Calculated properties

Measurements on undoped Li0.5Ag0.5GaSe2 (alloy, I-42d) find a band gap of 2.2 eV.
Task: estimate the DFT-PBEsol result for a neutral Se antisite on the Ag site (Se_Ag) in LiAgGa2Se4 (lithium silver gallium selenide) [I-4] (supercell size: 32 atoms) (remark: doubtful).
Answer: theoretical largest gap near EF 0.364 eV